1. SiO2 [P6422], -1.6% biaxial strain in the (0001) plane: BKS (force field) average volume per atom 13.6 Å³/atom; vs experiment: unstrained SiO2 (P6222): volume = 13.23 Å³/atom (diffraction)
2. CaPd5 [P6/mmm], (0001) in-plane biaxial strain of +0.8%: PBE average volume per atom 18.8 Å³/atom; vs experiment: unstrained CaPd5 (P6/mmm): volume = 16.15 Å³/atom (diffraction)
3. In5AlP6 [Pm], -2% biaxial strain in the (001) plane: PET-MAD-S 1.6+D3(BJ) (machine-learned potential) average volume per atom 23.7 Å³/atom
4. LiAuCuGa [F-43m]: PBEsol average volume per atom 13.8 Å³/atom
5. La2AlRuO6 [P4/mmm], under an applied pressure of 6 GPa: LDA average volume per atom 10.9 Å³/atom
6. wurtzite AlP [P63mc]: PBE average volume per atom 20.9 Å³/atom
7. ZrTi2Zn2Sn2 [Fmmm]: PBE average volume per atom 18.7 Å³/atom
8. Pb2HfTiO6 [P4/mmm]: MACE-MPA-0 (machine-learned potential) average volume per atom 13.5 Å³/atom
9. InAlPSb [P-4m2]: PBEsol average volume per atom 27.0 Å³/atom
10. MgZnO2 [Pmn21], (001) in-plane biaxial strain of -2%: rigid-ion Morse (force field) average volume per atom 11.7 Å³/atom
11. NbWMo5 [Fmm2]: PBEsol average volume per atom 15.6 Å³/atom
12. Pd3In3Sn2 [R3m]: PBE average volume per atom 22.7 Å³/atom
13. CdZnGa4O8 [F-43m]: r2SCAN average volume per atom 11.0 Å³/atom
14. TiSi [Cmmm], -2.4% strain applied along the [001] axis: PBE average volume per atom 14.6 Å³/atom
15. Ca2SnO4 [Pbam]: r2SCAN average volume per atom 13.0 Å³/atom; vs experiment: volume = 13.02 Å³/atom (diffraction)
16. 1T-PtS2: rev-vdW-DF2 average volume per atom 18.1 Å³/atom; vs experiment: volume = 18.26 Å³/atom (diffraction)
17. α-MgSO4, +2.4% strain applied along the [010] axis: PBEsol average volume per atom 11.2 Å³/atom; vs experiment: unstrained MgSO4 (Cmcm): volume = 10.96 Å³/atom (4 K, diffraction)
18. CuCl [Pm-3m]: PET-MAD-S 1.6+D3(BJ) (machine-learned potential) average volume per atom 15.6 Å³/atom; vs experiment: CuCl (P63mc): volume = 21.25 Å³/atom (diffraction)
19. Bi4S3Te3 [P2/m]: LDA average volume per atom 28.8 Å³/atom
20. CsHClF [Ima2]: PBEsol average volume per atom 24.0 Å³/atom
21. ScTaO4 [Cmc21]: SevenNet-l3i5 (machine-learned potential) average volume per atom 13.1 Å³/atom
22. BiNbTe4 [P21/m], at 3 GPa: rev-vdW-DF2 average volume per atom 29.0 Å³/atom
23. RuCoNiSi6 [P3m1], under an applied pressure of 1.5 GPa: r2SCAN average volume per atom 13.3 Å³/atom
24. SiGeO4 [P21/c], (001) in-plane biaxial strain of +1.5%: PET-OMat-S (machine-learned potential) average volume per atom 9.1 Å³/atom